First-principles data

GaAl4P5 in I-4 by SevenNet-0 (machine-learned potential) => elastic tensor component C44 38.38 GPa
PtCuSn2 in #164 by MACE-MPA-0 (machine-learned potential) => elastic tensor component C44 26.75 GPa
anatase-type ZrO2 by rigid-ion Morse (force field) => elastic tensor component C44 32.30 GPa, Poisson's ratio from the Hill-averaged bulk and shear moduli 0.346, longitudinal sound velocity vl (polycrystalline) 7.829 km/s, transverse elastic wave velocity in the polycrystal 3.801 km/s, θD^el 524.5 K; vs expt.: ZrO2 (monoclinic, P21/c): Poisson's ratio 0.3 (ceramic); ZrO2 (phase not stated): longitudinal speed of sound 7020 m/s, or 7.02 km/s (ceramic, sample density 5.70 g/cm3), transverse speed of sound 3660 m/s (ceramic, sample density 5.70 g/cm3)
fcc Co by GGA-PBE => elastic tensor component C44 169.2 GPa, maximum site-projected spin moment 1.623 μ_B, Poisson's ratio from the Hill-averaged bulk and shear moduli 0.307, longitudinal sound velocity vl (polycrystalline) 6.615 km/s, transverse elastic wave velocity in the polycrystal 3.493 km/s, θD^el 525.2 K; vs expt.: C44 92 GPa (298 K), Poisson's ratio 0.337 (β (fcc), 298 K), Debye temperature 410 K (cubic); Co (P63/mmc): transverse speed of sound 3.1 km/s (293 K); Co (cubic close-packed (fcc), nanocrystalline, Fm-3m): ordered moment 1.8 μB (film, 21.6 nm, for Co, 300 K, SQUID magnetometry); Co (hcp, P63/mmc): longitudinal speed of sound 5730 m/s (293 K)
Cd2MnS3 in P3m1 by SevenNet-l3i5+D3(BJ) (machine-learned potential) (remark: not the ground state) => elastic tensor component C44 10.48 GPa, Poisson's ratio from the Hill-averaged bulk and shear moduli 0.414
ZnGeN2 in #160 by GGA-PBEsol => elastic tensor component C44 70.27 GPa
Zr2IrAuSn2 in #160 by MACE-MPA-0 (machine-learned potential) => elastic tensor component C44 44.01 GPa, Poisson's ratio from the Hill-averaged bulk and shear moduli 0.313, longitudinal sound velocity vl (polycrystalline) 4.207 km/s, transverse elastic wave velocity in the polycrystal 2.194 km/s, θD^el 259.1 K
In2GaAl3P6 in #157 by SevenNet-0 (machine-learned potential) => elastic tensor component C44 28.73 GPa, highest Γ-point phonon frequency of the simulation cell 374.9 cm-1, Poisson's ratio from the Hill-averaged bulk and shear moduli 0.313, estimated Vickers hardness (empirical correlation) 4.860 GPa, longitudinal sound velocity vl (polycrystalline) 5.829 km/s, transverse elastic wave velocity in the polycrystal 3.042 km/s
GdAgS2 in #160 by MACE-MPA-0 (machine-learned potential) => elastic tensor component C44 6.33 GPa, Poisson's ratio from the Hill-averaged bulk and shear moduli 0.393, longitudinal sound velocity vl (polycrystalline) 3.080 km/s, transverse elastic wave velocity in the polycrystal 1.294 km/s, θD^el 146.0 K
CuZnAl4 in I422 by PET-OMAD-S (machine-learned potential) => elastic tensor component C44 31.87 GPa
ordered Hf0.5Zr0.5Ge0.5Si0.5O4 in #82 by GGA-PBEsol => elastic tensor component C44 81.70 GPa, highest Γ-point phonon frequency of the simulation cell 847.3 cm-1, energy relative to the composition-weighted average of Zr2GeSiO8 and Hf2GeSiO8 in their I-4 forms 0.342 meV per atom, Poisson's ratio from the Hill-averaged bulk and shear moduli 0.316, longitudinal sound velocity vl (polycrystalline) 7.360 km/s, transverse elastic wave velocity in the polycrystal 3.816 km/s
MnFeNi in I4mm by MACE-MPA-0 (machine-learned potential) => elastic tensor component C44 117.0 GPa, Poisson's ratio from the Hill-averaged bulk and shear moduli 0.227, longitudinal sound velocity vl (polycrystalline) 5.083 km/s, transverse elastic wave velocity in the polycrystal 3.021 km/s, θD^el 442.4 K